Computed values

Formula; Symmetry; System; Functional; Remark; Volume per atom [Å³ per atom]; measured
wurtzite-stannite SnHgAg₂Se₄; -; -; r2SCAN+rVV10; -; 27.6; volume 27.13 Å³/atom (diffraction)
FeCa₅Si₆O₁₈; P-1, No. 2; -; r2SCAN+U; -; 12.8; -
Ti₅Ge₀.₇₅Ga₂.₂₅; P6₃/mcm, No. 193; statistically disordered mixed crystal; r2SCAN; -; 16.3; -
tetragonal SiS2; I-42d; -; r2SCAN; -; 22.4; volume 21.34 Å³/atom (diffraction)
YGe0.233Si0.767; Cmcm; random alloy; r2SCAN; -; 21.9; -
Mg₀.₂₃₃Tb₀.₇₆₇S; Fm-3m, No. 225; statistically disordered mixed crystal; r2SCAN; -; 20.6; -
Sc0.5La0.5Pd3; Pm-3m; random alloy; r2SCAN; -; 17.1; -
Pb₀.₂₃₃La₀.₇₆₇Te; Fm-3m, No. 225; statistically disordered mixed crystal; r2SCAN+rVV10; The cell didn't keep the structure that is given, since its atoms moved up to 1.5 Å from their sites, so its values are those of a distorted form; 34.9; -